Simulation summary

[MS-PBEl] CuNiZr4 (I422): N(E) within ~0.2 eV of EF = 1.058 states/eV per atom
[r²SCAN] CuAg (R-3m): phonon-induced electrical resistivity parallel to the basal plane at 300 K = 2.796 micro-ohm cm, phonon-limited resistivity along the c axis at 300 K = 3.226 micro-ohm cm, electron-phonon coupling strength λ = 0.217, conduction-electron mean free path at 300 K = 27.75 nm
[PET-OMat-S (machine-learned potential)] In5Mg3Ni4 (P-43m), on the lattice of Pt4Mg3In5 (remark: without LO-TO splitting): highest Γ-point phonon frequency = 185 cm^-1
[PBEsol+SOC] GaCoMn2 (F-43m), +1.2% biaxial strain in the (001) plane: N(E) within ~0.2 eV of EF = 1.129 states/eV per atom, maximum spin magnetic moment on a single atom = 3.142 μB, maximum magnitude of the site-projected orbital moment = 0.060 μB
[PBEsol] Be3Zn3S2Se4 (Cm): softest optical mode frequency at q = 0 (negative if unstable) = 55.91 cm^-1, average high-frequency dielectric constant = 6.407, mean long-wavelength refractive index = 2.531
[rVV10] 1T-ZrTe2, +3% uniaxial strain along [1-100]: atomic volume = 31.8 Å^3/atom
[LDA] In2Al2AsBi3 (P3m1): computed bandgap energy = 0.00 eV
[r2SCAN+SOC] SnPt2S2Se4 (Cm): computed bandgap energy = 0.75 eV
[r2SCAN+D4] Zn2SrO3 (Immm) (remark: doubtful: it includes the strain energy of another functional's geometry): enthalpy of formation = -2.13 eV atom⁻¹
[PBEsol] BSi2P (I-42d), -1.2% uniaxial strain along [100]: atomic volume = 15.0 Å^3/atom
[LDA] Mg2C3 (C2/m), +3.6% uniaxial strain along [001]: softest optical mode frequency at q = 0 (negative if unstable) = 232.5 cm^-1
[revM11] SnSi3 (P-4m2), +3% uniaxial strain along [100], other dimensions held: computed lowest direct bandgap = 4.583 eV
[r²SCAN] Ba9Te2Se (C2/m): atomic volume = 57.6 Å^3/atom
[vdW-DF3-opt2] SrP (Immm): atomic volume = 29.5 Å^3/atom; vs experimental value: SrP (P-62m): volume = 28.14 Å³/atom (diffraction)
[vdW-DF-cx] SnMnSrSb (Cmcm): N(E) within ~0.4 eV of EF = 0.634 states/eV per atom, spin polarization near the Fermi level = -27.48 %, maximum spin magnetic moment on a single atom = 3.752 μB
[LDA] Ta2V4C3 (P3m1), on the lattice of Ta2Nb4C3: computed bandgap energy = 0.00 eV